Calculated properties

Ba1 N1 Nb1 O2 (P4mm), p-type transport / HSE06 + spin-orbit coupling / S at carrier concentration 1e+18 cm⁻³ and T = 900 K 879 μV/K / S at carrier concentration 1e+19 cm⁻³ and T = 900 K 681 μV/K / S at carrier concentration 1e+20 cm⁻³ and T = 900 K 483 μV/K / S at carrier concentration 1e+21 cm⁻³ and T = 900 K 285 μV/K
Li1 N3 Pu2 (Immm) / DFT-r2SCAN / energy of cohesion 5.04 eV/atom / ρ_calc 10.46 g/cm^3
Ti0.8Al0.2O1.9/GaN stack / DFT-r2SCAN (remark: a learned potential made the glass) / density of the insulating layer 3.165 g/cm^3 / ion-clamped dielectric constant of the insulator 4.156
Na3OCl (Pm-3m), Ca on Na's site, in the growth that favours it most / r2SCAN with HSE06 band edges (remark: further charges may be stable) / formation energy ΔE_f with the Fermi level at the center of the bandgap 0.07 eV
Au1 Ni1 Sr4 (C2/c), 197Au Mössbauer spectroscopy / DFT-r2SCAN / gold quadrupole splitting Δ 0.89 mm/s / main component V_zz of the EFG tensor at Au 8.34 ×10²¹ V/m² / electric field gradient asymmetry η at the gold nucleus 0.12
ErSi/GaN(0001) / DFT-r2SCAN / interface energy E_int 0.54 J/m²
Li1 N1 O1 Si1 (Pca2_1) / DFT-r2SCAN / powder d_eff 0.33 pm/V / d_max for E(2ω) ∥ E(ω) 0.40 pm/V / nonlinear optical Miller delta δ_M 0.031 pm/V
Na2 P2 S6 (P2_1/m), n-type carriers / HSE06 + spin-orbit coupling / maximum PF/τ at 600 K 15 ×10¹⁰ W/(m K² s) / maximum PF/τ at 900 K 16 ×10¹⁰ W/(m K² s)
ordered In0.75Al0.25N (Cm), Fe_{In}, 2a (0, 0, 0) / r2SCAN with HSE06 band edges / E(2+/+) - E_VBM 0.28 eV
B2 Hf3 Ir5 (P4/mbm) / HSE06 + spin-orbit coupling / intrinsic Seebeck coefficient along the c axis at 600 K -1 μV/K / intrinsic Seebeck coefficient along the c axis at 900 K -2 μV/K
o-SiP / HSE06 + spin-orbit coupling / intrinsic Seebeck coefficient along the c axis at 900 K 307 μV/K
monolayer Bi2Te3 supported on W(100) / r2SCAN+rVV10 with HSE06 band edges (remark: the sheet didn't stay whole; this method failed a lab check: a barrier's change between two contacts, against spectra) / electron barrier height -0.859 eV / hole barrier height 1.297 eV
MnCoRh4Ga2 (P4/mmm) / r2SCAN + spin-orbit coupling / magnetic anisotropy constant K 0.15 MJ/m³ / magnetocrystalline anisotropy (MCA) 0.050 meV per magnetic atom / anisotropy field 0.44 T / magnetic hardness parameter √(K/(μ₀M_s²)) 0.51 / theoretical (BH)_max 146 kJ/m³
As1 S2 (P2_1) / HSE06 + spin-orbit coupling / Seebeck coefficient at zero doping and 900 K with 1/τ(E) ∝ DOS(E) -544 μV/K
La2AuZn3Al4 (P-4m2) / DFT-r2SCAN / main component V_zz of the EFG tensor at Au -16.0 ×10²¹ V/m² / electric field gradient asymmetry η at the gold nucleus 0.00
Cs1 Cu1 S3 Zr1 (Cmcm), structure relaxed at the r²SCAN level / G0W0 and the Bethe-Salpeter equation, for the lowest exciton, which may be dark or indirect / computed optical bandgap 1.48 eV; vs measured: band gap = 1.42 eV (diffuse reflectance)
Au2 Pd1 Sn2 (C2/c) / DFT-r2SCAN / magnitude of the Au quadrupole coupling constant 133 MHz / highest pure quadrupole resonance frequency of gold 68.1 MHz
Co3 Y5 (I4/mcm) / r2SCAN + spin-orbit coupling / magnetic anisotropy constant K -0.069 MJ/m³ / magnetocrystalline anisotropy (MCA) -0.027 meV per magnetic atom
double perovskite Ba2TmNbO6, Mg_{Tm} / r2SCAN with HSE06 band edges (remark: further charges may be stable; 4f levels left out) / E(0/−) - E_VBM 0.80 eV / E_CBM - E(0/−) 3.70 eV
Ag4 As1 Sb3 Sr2 (P-4m2) / r2SCAN+rVV10 / visible light transmittance of a 10 nm film 43 %
Ba2 In1 Ir2 (C2/c) / DFT-r2SCAN / magnitude of the Ir quadrupole coupling constant 208 MHz / highest pure quadrupole resonance frequency of iridium 111 MHz
beta-BaAlF5, Si_{Al}, Wyck. 4e, frac. coords 0.42 0.61 0.65, defect's lowest-energy growth limit / r2SCAN with HSE06 band edges / formation energy ΔE_f with the Fermi level at the center of the bandgap -0.59 eV
BaWO4-II, C_{O}, Wyck. 4e, frac. coords 0.22 0.73 0.55, defect's lowest-energy growth limit / r2SCAN with HSE06 band edges (remark: further charges may be stable) / formation energy E_f of the defect with charge +2 for a Fermi level at the top of the valence band -1.75 eV
ordered Sc2Te2.5S0.5 (C2/m) / r2SCAN + spin-orbit coupling (remark: The undoped crystal's own electrons and holes change the coefficient by 10 μV/K or more up to 10²¹ per cm³ at 300 K, up to 10²¹ at 600 K and up to 10²¹ at 900 K, and the second set's often at heavier doping and lower temperature too. Those values, of which some even have their sign reversed, hang on the overlap, and on giving electrons and holes the same relaxation time. r2SCAN can close a real gap) / Seebeck coefficient at zero doping and 300 K with 1/τ(E) ∝ DOS(E) -10 μV/K